Calculated properties

Formula & Symmetry & System & Functional & Remark & Result \\
\hline
In3Zr (116) & I4/mmm & - & r2SCAN & - & electron work function 4.13 eV \\
LiMnI4 & P21/c & - & r²SCAN+rVV10 & - & formation enthalpy -0.82 eV atom⁻¹ \\
Y2EuO4 & Fd-3m & - & r²SCAN+rVV10 & - & shear modulus G 46 GPa; E 122 GPa \\
ordered CdTe0.2Se0.8 & P3m1 & Mg_i defect & r²SCAN+rVV10 & with one Cd atom pushed out of its site, may include the filling of a band & voltage on addition of one Mg atom -0.15 V \\
SbAs3Te6 & P21/m & interstitial H & the study of a defect (r²SCAN+rVV10, against HSE06's band edges) & - & ΔE_f of the defect at midgap under optimal growth conditions for its formation 1.26 eV \\
boron carbide & Cm & Pt_B defect & the study of a defect (r²SCAN, against HSE06's band edges) & - & ΔE_f of the defect at midgap under optimal growth conditions for its formation 5.19 eV \\
tricopper silicide & P63/mmc & - & r2SCAN & - & H2O adsorption energy (r2SCAN) -0.27 eV \\
Hf2Ta2Al3 & P6/mmm & (11-20) surface & r2SCAN & - & surface energy σ 2.15 J m⁻² \\
Mn2RaAs2 & I4/mmm & - & r2SCAN & - & volume 24.4 Å³ per atom \\
magnesium tetraphosphide & P21/c & - & r²SCAN+rVV10 & - & formation enthalpy -0.40 eV atom⁻¹ \\
tetragonal tungsten disilicide (001) & - & - & the study of adsorption in HSE06+D4 (starting from r²SCAN's structures) & - & adsorption energy of nitrogen from HSE06 with the D4 dispersion correction -0.93 eV; adsorption energy of oxygen from HSE06 with the D4 dispersion correction -0.38 eV; nitrogen adsorption energy minus oxygen adsorption energy using HSE06 with the D4 dispersion correction -0.542 eV \\
wurtz-stannite MgCu2SiSe4 & - & - & HSE06 with spin-orbit coupling where it matters, at 300 K & - & hole density-of-states effective mass (HSE06) 0.81 m_0 \\
PrAsO3 & P21/m & - & HSE06 & 4f levels left out & theoretical smallest valence-to-conduction band separation at the same k-point 3.93 eV \\
Zn3BeS4 & I-42m & - & r²SCAN+rVV10 & - & volume 18.0 Å³ per atom \\
GaSn2Bi & I-42d & - & r²SCAN+rVV10 & - & theoretical density 6.42 g cm⁻³; energy relative to competing phases 50 meV per atom; atomization energy per atom 3.05 eV atom⁻¹; total DOS at the Fermi energy 0.09 per eV per atom \\
TiSnO3 & I4/m & - & HSE06 & - & magnetic moment 0.00 Bohr magnetons per atom \\
Sn2CuCoZr2 & I-42d & - & r²SCAN+rVV10 & - & magnetic moment 0.00 Bohr magnetons per atom \\
hafnium tritelluride & P21/m & compare: mixture & RPBE against the same mixture relaxed again & - & RPBE energy relative to the mixture of competing phases 56 meV per atom \\
Ti5Si3 & P63/mcm & pH: 7 & a Pourbaix diagram (r²SCAN+rVV10, with tabulated energies of ions and oxides) & - & ΔG_pbx (pH 7, 1.23 V) 8.32 eV atom⁻¹; fraction of atoms, not counting oxygen and hydrogen, that pass into solution or the gas phase at pH 7 and a potential of 1.23 V 38 %; volume ratio of oxygen-containing solid products to the parent phase at pH 7 and 1.23 V 1.3 \\
A15 AuZr3 (321) & - & - & r2SCAN & - & electron work function 3.46 eV \\
thallium(I) orthoborate & P63/m & V_O^{0} defect & r²SCAN+rVV10 & - & change in total cell magnetization due to one vacancy 0.00 μB \\
Ti6PdZn & Pm-3 & - & r2SCAN & - & average formation energy E_f for a vacancy set 2.30 eV \\
Pb & Fm-3m & - & r2SCAN & - & average formation energy E_f for a vacancy set 0.42 eV \\
InZn3CuS5 & P1 & - & the study of doping limits (r²SCAN, against HSE06's band edges) & - & CBM energy minus n-type Fermi-level pinning energy 0.637 eV; E_F − E_V at the p-type doping limit 0.52 eV \\